First-principles data

HfPtO4 [I41md, #109]
functional: MS-B86bl
electron effective mass: 1.01 mₑ

Cs3ScF6 [I4/m]
functional: r2SCAN
static k value: 9

SrYAgSe3 [Cmcm, #63]
functional: PBEsol
theoretical bandgap energy: 1.3 eV

Ti3NbC2N2 [P4mm, #99], at the lattice parameters of Ti3VC2N2
functional: PBEsol
density of electronic states g(E) within roughly 0.2 eV on either side of the Fermi level: 0.355 states/eV per atom

Ba2RuInO6 [Fm-3m], +1.5% biaxial strain in the (111) plane, other dimensions held
functional: HSE06
remark: not the ground state; without LO-TO splitting
highest optical phonon frequency at Γ: 750 1/cm

Fr4Na4Te3Se [I4mm, #107], uniaxial [110] strain of +2%
functional: r2SCAN+D3(BJ)
volume: 39 A^3/atom

Ba2MgAu [Amm2]
functional: PBEsol
lowest optical phonon frequency at Γ (imaginary shown as negative): 43.37 1/cm
EPC constant λ: 0.346
mean free path of electrons at room temperature: 5.104 nm

Mg6GeO8 [Fm-3m, #225], at p = 12 GPa
functional: rigid-ion Morse (force field)
volume: 9 A^3/atom

BaPBiO6 [P312, #149]
functional: r2SCAN+D3(BJ)-ATM
theoretical direct band gap: 2.094 eV

Ba3MgN [Pm-3m]
functional: PBEsol
orientationally averaged unscreened plasma frequency: 3.164 eV
orientationally averaged ρλ figure of merit: 19.34 10⁻¹⁶ Ω m²
Poisson's ratio (Voigt–Reuss–Hill average): 0.256
speed of sound (longitudinal, polycrystalline): 3.421 km s⁻¹
transverse sound velocity v_t of the polycrystalline aggregate: 1.959 km s⁻¹
θ_D from elastic constants: 198.8 K

AgTl2GaF6 [P-3m1, #164]
functional: r2SCAN
static k value: 15

KHI2 [I4/mcm], +3% biaxial strain in the (001) plane, other dimensions held
functional: PBEsol
theoretical bandgap energy: 3.7 eV

CaMg2Sb2 [P-3m1, #164], +1.5% axial strain along [11-20] at fixed cross-section
functional: PBEsol
energy difference ΔE with respect to the unstrained lattice: 1.543 meV per atom
longitudinal stress in uniaxial tension (+) or compression (−): 1.198 GPa

indium(III) antimonide
functional: PBEsol
remark: without LO-TO splitting
highest optical phonon frequency at Γ: 173 1/cm
experimental value: highest zone-centre phonon = 180 cm⁻¹ (zinc blende, Raman spectroscopy)

HgBiOSe [C2, #5]
functional: MACE-MPA-0 (machine-learned potential)
remark: doubtful
E_f: -0.7 eV/atom

Ga4BSb5 [Imm2, #44]
functional: PET-OMAD-S (machine-learned potential)
lowest optical phonon frequency at Γ (imaginary shown as negative): 43.79 1/cm

Ca2CuInS4 [I-42m]
functional: PBEsol
Hill-averaged shear modulus G_H: 5.87 GPa
Hill-averaged Young's modulus: 16.99 GPa
elastic stiffness constant C11: 57.58 GPa
elastic stiffness constant C12: 52.81 GPa
elastic stiffness constant C13: 49.65 GPa

hcp Ag [P63/mmc]
functional: LDA
volume: 16 A^3/atom
experimental value: volume = 17.81 Å³/atom (diffraction)

TiTaNbAl [F-43m, #216], at the lattice parameters of TiTaMoAl
functional: PBEsol
remark: without LO-TO splitting
highest optical phonon frequency at Γ: 331 1/cm

Zr2Fe2Ga [C2/m, #12]
functional: HISS
theoretical bandgap energy: 0.0 eV

Ca2ZnO3 [Pnma, #62]
functional: r2SCAN+D3(BJ)-ATM
lowest optical phonon frequency at Γ (imaginary shown as negative): 79.61 1/cm
mean electronic dielectric constant ε_∞: 3.800
n_∞ (orientational average): 1.949

CaNiC2 [Amm2, #38]
functional: rev-vdW-DF2
density of electronic states g(E) within roughly 0.2 eV on either side of the Fermi level: 0.153 states/eV per atom
mean Fermi speed: 1.938 10⁵ m/s

Cs2PbBr4 [C2/m, #12], ε_biax = -2% in the (010) plane
functional: r2SCAN
maximum distance from Pb to its first-shell neighbors: 3.077 Å
strain perpendicular to the (010) plane: 1.827 %

Rb2Ag2SeTe [P-6m2]
functional: vdW-DF3-opt2
E_f: -0.7 eV/atom